alpha-gallium ((100)-plane biaxial strain: +3.6%) was studied in GGA-PBEsol (remark: without LO-TO splitting), where its highest zone-center phonon equals 231 cm⁻¹. When unstrained Ga (Cmce) is measured, the highest zone-centre phonon is 246 cm⁻¹ (Raman scattering).